DFT results

Formula  Space group  Case  Theory  Result  experiment
Sc5AlN6  C2/m  (100) surface, 13.2 Å film  r²SCAN  surface energy per unit area 1.23 J/m²  -
orthorhombic PAsO4  Pnma, no. 62  -  PBE+D3(BJ)  a-axis length 8.343 angstrom; length of lattice vector b 5.068 angstrom; c-axis length 7.250 angstrom; crystal density 3.681 g/cm3; avg. NN distance rNN 1.594 angstrom; avg. interlayer spacing 4.171 angstrom  a = 8.431, b = 5.023, c = 7.204 Å (diffraction, on the paper's own axes)
trigonal Li2ZrN2 (lithium zirconium nitride)  P-3m1, no. 164  (10-11) surface plane, 10.0 Å thick film  revPBE  VBM depth below vacuum 3.35 eV  -
cubic CdPb3Se4 (cadmium lead selenide)  Pm-3m, no. 221  -  PET-OMAD-S (machine-learned potential)  enthalpy of formation -0.48 eV per atom  -